First-principles data

* C8H26Ga2N4 [P-1]: r²SCAN+rVV10 average volume per atom 8.2 Å3/atom; vs lab value: volume 9.65 Å³/atom (213 K, diffraction)
* In5PRu6 [Immm, No. 71]: DFT (r2SCAN) E_f -0.05 eV per atom